Computed values

* Lu6Ni2Sn (Immm, orthorhombic): PBEsol+DMFT at 600 K with a fixed double counting, paramagnetic paramagnet's gap by DMFT 0.0 eV, mass enhancement by DMFT 1.03, electronic heat capacity coefficient γ by DMFT, per formula unit 18.0 mJ/(mol K²), largest instantaneous local moment along one axis by DMFT 1.02 μB, paramagnet's largest lasting local moment along one axis by DMFT 0.05 μB
* Cr4GeSe8 (F-43m, cubic): PBEsol+DMFT at 600 K with a fixed double counting, paramagnetic paramagnet's gap by DMFT 0.0 eV, largest instantaneous local moment along one axis by DMFT 3.42 μB, lasting local moment by DMFT 3.19 μB
* Co2VAl (Fm-3m): PBEsol+DMFT at 600 K with a fixed double counting, paramagnetic paramagnet's gap by DMFT 0.0 eV, mass enhancement by DMFT 2.00, electronic heat capacity coefficient γ by DMFT, per formula unit 37.1 mJ/(mol K²), largest instantaneous local moment along one axis by DMFT 1.85 μB, paramagnet's largest lasting local moment along one axis by DMFT 0.60 μB
* BaCr2As2 (I4/mmm, tetragonal), double counting: fixed, bands: r2scan, kelvin: 600: r2SCAN+DMFT at 600 K with a fixed double counting, paramagnetic paramagnet's gap by DMFT 0.0 eV, paramagnet's largest lasting local moment along one axis by DMFT 1.46 μB, largest instantaneous local moment along one axis by DMFT 2.441 μB [measured: BaCr2As2 (ThCr2Si2 type tetragonal, I4/mmm): band gap = 0 eV (metallic, no gap)]